compound; symmetry; system; functional; result; experiment
Co1 Pd5; Cmmm; -; PBEsol; net magnetization 0.6 μB/atom; -
bismuthinite (Bi2S3); Pnma; at 2 GPa; r²SCAN+D3(BJ); "lattice parameter a 11.07 Å; lattice constant b 3.951 Å; cell parameter along the c axis 10.90 Å; mass density 7.163 g/cm³; mean nearest-neighbour distance 2.664 Å; shortest S–neighbor distance in the first coordination shell 2.620 Å"; "Bi2S3 (Pnma): a = 11.345, b = 3.994, c = 11.193 Å (diffraction, on the paper's own axes); Bi2S3 (bismuthinite, Pnma) at ambient pressure: density 6.78 g/cm³"